DFT results

compound	space group	case	functional	volume per atom [Å³/atom]	expt.
TaSi2	Pnma	-	r2SCAN	15.2	TaSi2 (P6422): volume 14.47 Å³/atom (diffraction)
Cr4BC	#125	superlattice period 1 + 1	HSE06	8.8	-